[GW (G0W0@PBE)] MgSn₃O₄ (Cm, #8): calculated band gap = 1.8 eV
[HSE06@PBE] ordered WS₁.₅Se₀.₅, two-dimensional structure, -1.5% uniaxial strain along a shortest lattice vector: calculated band gap = 2.4 eV
[WC] Ga₃PAs₂ (Cc, #9): calculated band gap = 0.8 eV
[GGA-PBE] HfZr3Ru2N6 (P-3m1): calculated band gap = 0.0 eV
[HSE06@PBE] ordered AlSb₀.₇₅P₀.₂₅ (P4̄3m, #215), +1% uniaxial strain along [111]: calculated band gap = 1.4 eV
[LAK] PbSi₇C₈ (P3m1, #156): calculated band gap = 0.7 eV
[GGA-PBE] CdZn₂O₃ (P3m1, #156), +2% biaxial strain in the (0001) plane (remark: doubtful: the gap is so narrow that the bands may be crossed or inverted): calculated band gap = 0.1 eV
[GGA-PBE] VWS₂Se₂, two-dimensional structure, +2% uniaxial strain in its plane, at right angles to a shortest lattice vector: calculated band gap = 0.0 eV
[GGA-PBEsol] ordered Mg₀.₇₅Zn₀.₂₅O (Imm2, #44), +1% uniaxial strain along [100]: calculated band gap = 2.4 eV
[GGA-PBE] TiSiN₂O (Cc, #9): calculated band gap = 2.5 eV
[DFT-LDA] Si₃H (P3̄m1, #164), -1% biaxial strain in the (0001) plane: calculated band gap = 0.8 eV
[PBE+D3(BJ)] ordered In₀.₅Ga₀.₅N (P4̄m2, #115): calculated band gap = 0.2 eV; vs measured: In0.5Ga0.5N (alloy, wurtzite, P63mc): band gap = 1.75 eV (film, 295 K, optical absorption)